formula	symmetry	case	method	remark	result	measured
cubic tungstia	-	neutral vacant O site (Va_O), 32-atom supercell	r2SCAN meta-GGA	doubtful: the moment doesn't fit the electron count, so bands are partly filled on this k-mesh	theoretical widest gap near the Fermi level 0.730 eV; theoretical gap between filled and empty levels 0.000 eV	undoped WO3 (phase not stated): band gap 2.8 eV (orthorhombic)
SnGe2N4	Cc, No. 9	Al on the Ge site (Al_Ge) (site 2 of 2), 1 in every 8 substituted	DFT (PBE)	-	theoretical widest gap near the Fermi level 0.738 eV; theoretical gap between filled and empty levels 0.000 eV	-
BaAlSiH	P3m1	Ti substituting for Al, under +0.5% of biaxial strain in the (0001) plane (on the ordered crystal's own axes), 1 in 9	DFT (PBE)	-	theoretical widest gap near the Fermi level 0.725 eV; theoretical gap between filled and empty levels 0.000 eV	-
Cd6Se5Te	P3m1	neutral Te-on-Se antisite (site 5 of 5), 36-atom cell	HSE06 hybrid DFT	-	theoretical widest gap near the Fermi level 1.036 eV; theoretical gap between filled and empty levels 1.036 eV	-
rock-salt SrO	Fm-3m	neutral H interstitial, 32-atom cell	PBE+D3(BJ)	-	theoretical widest gap near the Fermi level 2.589 eV; theoretical gap between filled and empty levels 0.000 eV	undoped SrO (Fm-3m): band gap 5.8 eV
rutile MgF2	P42/mnm	-	HSEsol	-	theoretical widest gap near the Fermi level 8.986 eV; theoretical gap between filled and empty levels 8.986 eV	band gap 12.2 eV
Mg3Al2N4	C2/c, No. 15	-	HSE06 hybrid DFT	-	theoretical widest gap near the Fermi level 3.909 eV; theoretical gap between filled and empty levels 3.909 eV	-
ordered MoSe1.75Te0.25	P3m1, No. 156	-	HSE06@PBE	-	theoretical widest gap near the Fermi level 1.002 eV; theoretical gap between filled and empty levels 1.002 eV	-
Na2BrF	P4/mmm, No. 123	Cl on the Br site (Cl_Br), 1 in every 8 substituted	AM05	-	theoretical widest gap near the Fermi level 4.634 eV; theoretical gap between filled and empty levels 4.634 eV	-
potassium tetrafluoroaurate(III)	I4/mcm, No. 140	-	r2SCAN+rVV10	-	theoretical widest gap near the Fermi level 2.708 eV; theoretical gap between filled and empty levels 2.708 eV	-
Al3PAs2	Imm2, No. 44	neutral vacant Al site (Va_Al) (next to 3 As and 1 P), 30-atom supercell	r2SCAN meta-GGA	doubtful: the moment doesn't fit the electron count, so bands are partly filled on this k-mesh	theoretical widest gap near the Fermi level 1.208 eV; theoretical gap between filled and empty levels 0.000 eV	-
ordered MoSe0.5Te1.5	P3m1, No. 156	-	rVV10	-	theoretical widest gap near the Fermi level 0.271 eV; theoretical gap between filled and empty levels 0.271 eV	-
Mg3H2Cl4	I4/mmm, No. 139	neutral vacant Mg site (Va_Mg) (6-fold site), 36-atom supercell	WC	-	theoretical widest gap near the Fermi level 1.799 eV; theoretical gap between filled and empty levels 1.761 eV	-
Lu2CdS4	I41/amd, No. 141	-	DFT (PBEsol)	-	theoretical widest gap near the Fermi level 1.060 eV; theoretical gap between filled and empty levels 1.060 eV	Lu2CdS4 (Fd-3m): band gap 2.5 eV (powder, 300 K, optical)
WMoSe2Te2	P3m1	Nb substituting for W, 1 in 4	PBE+D3(BJ)	-	theoretical widest gap near the Fermi level 0.398 eV; theoretical gap between filled and empty levels 0.000 eV	-
muriate of potash	Immm, No. 71	ε_biaxial = -1%, strain plane (110)	HSE06@PBE	-	theoretical widest gap near the Fermi level 6.596 eV; theoretical gap between filled and empty levels 6.596 eV	unstrained KCl (rock salt, Fm-3m): band gap 8.7 eV (mostly low-temperature values)
hexagonal cadmium(II) telluride	-	-	HSE06 hybrid DFT	-	theoretical widest gap near the Fermi level 1.554 eV; theoretical gap between filled and empty levels 1.554 eV	CdTe (P63mc): band gap 1.47 eV (film, UV-Vis absorption)
zinc silicon nitride	P3m1, No. 156	-	HSE06@PBE	-	theoretical widest gap near the Fermi level 2.076 eV; theoretical gap between filled and empty levels 2.076 eV	-
Ga3PAsSb	Imm2	Cd substituting for Ga (next to 2 P and 2 Sb), 1 in 15	RPBE	-	theoretical widest gap near the Fermi level 0.225 eV; theoretical gap between filled and empty levels 0.000 eV	-
Ta2O5	Cmmm	-	PBE0@PBE	-	theoretical widest gap near the Fermi level 4.675 eV; theoretical gap between filled and empty levels 4.675 eV	Ta2O5 (orthorhombic): band gap 4.1 eV
ordered Sn0.1Si0.4Ge0.5	Cm, No. 8	Ga on the Si site (Ga_Si) (site 4 of 4), 1 in every 12 substituted	r2SCAN meta-GGA	-	theoretical widest gap near the Fermi level 0.536 eV; theoretical gap between filled and empty levels 0.000 eV	-
antifluorite dilithium sulfide	Fm-3m, No. 225	neutral vacant S site (Va_S), 48-atom supercell	HSE06@PBE	-	theoretical widest gap near the Fermi level 2.386 eV; theoretical gap between filled and empty levels 1.828 eV	-
ordered Ga0.25Al0.75N	P3m1, No. 156	ε_biaxial = +3%, strain plane (0001)	r2SCANh	-	theoretical widest gap near the Fermi level 4.257 eV; theoretical gap between filled and empty levels 4.257 eV	Ga0.25Al0.75N (alloy, wurtzite, P63mc): band gap 5.25 eV (film, 300 K, deep-UV photoluminescence)
InAlO3	R32	N substituting for O (next to 2 Al and 2 In), 1 in 24	HSE06@PBE	-	theoretical widest gap near the Fermi level 2.153 eV; theoretical gap between filled and empty levels 2.153 eV; net spin moment of the cell 1 μB; largest spin moment on one atom 0.250 μB	-
TiSiN2O	P21, No. 4	-	r2SCAN meta-GGA	-	theoretical widest gap near the Fermi level 2.831 eV; theoretical gap between filled and empty levels 2.831 eV	-
Hf2TiVO8	P2/m, No. 10	neutral vanadium antisite on the Hf site, 24-atom supercell	HSE06 hybrid DFT	doubtful	theoretical widest gap near the Fermi level 2.613 eV	-
T2-MgAl2C2	-	-	HSE06 hybrid DFT	-	theoretical widest gap near the Fermi level 2.590 eV; theoretical gap between filled and empty levels 2.590 eV	-
InGaAl2P4	P-42m, No. 111	neutral vacant In site (Va_In), 32-atom supercell	DFT (PBE)	doubtful: the moment doesn't fit the electron count, so bands are partly filled on this k-mesh	theoretical widest gap near the Fermi level 1.000 eV; theoretical gap between filled and empty levels 0.000 eV	-
Al7P3As4	C2, No. 5	-	HSE06 hybrid DFT	-	theoretical widest gap near the Fermi level 2.187 eV; theoretical gap between filled and empty levels 2.187 eV	-
Ca3CdO4	Cmmm, No. 65	Cl on the O site (Cl_O) (next to 5 Ca and 1 Cd), 1 in every 16 substituted	DFT (PBEsol)	-	theoretical widest gap near the Fermi level 2.282 eV; theoretical gap between filled and empty levels 0.000 eV	-
Ge3Si7	Imm2	neutral Ge-on-Si antisite (site 4 of 4), 30-atom cell	r2SCAN0	-	theoretical widest gap near the Fermi level 1.943 eV; theoretical gap between filled and empty levels 1.943 eV	Si0.70Ge0.30 (alloy, amorphous): optical gap 1.5 eV (film, hydrogenated (a-Si1-xGex:H))
ordered SnS1.25Se0.75	P1, No. 1	-	HSE03	-	theoretical widest gap near the Fermi level 1.157 eV; theoretical gap between filled and empty levels 1.157 eV	SnS1.25Se0.75 (alloy, P-3m1): optical gap 1.71 eV (300 K, piezoreflectance)